Crystal & Space group & System & experiment & Method & Cell volume per atom [Å³/atom] \\
\hline
InBNAs & R3m & - & - & DFT-PBEsol & 13.3 \\
wurtzite AlN & P63mc & - & volume 10.43 Å³/atom (diffraction) & DFT-PBEsol & 10.5 \\
Ag & Fm-3m & +1.5% biaxial strain in the (001) plane & unstrained Ag (Fm-3m): volume 16.87 Å³/atom (diffraction) & CHGNet 0.3.0 (machine-learned potential) & 18.1 \\
rock-salt niobium carbide & - & under biaxial strain of -0.8% in the (111) plane & unstrained NbC (Fm-3m): volume 11.16 Å³/atom (diffraction) & MEAM (force field) & 11.7 \\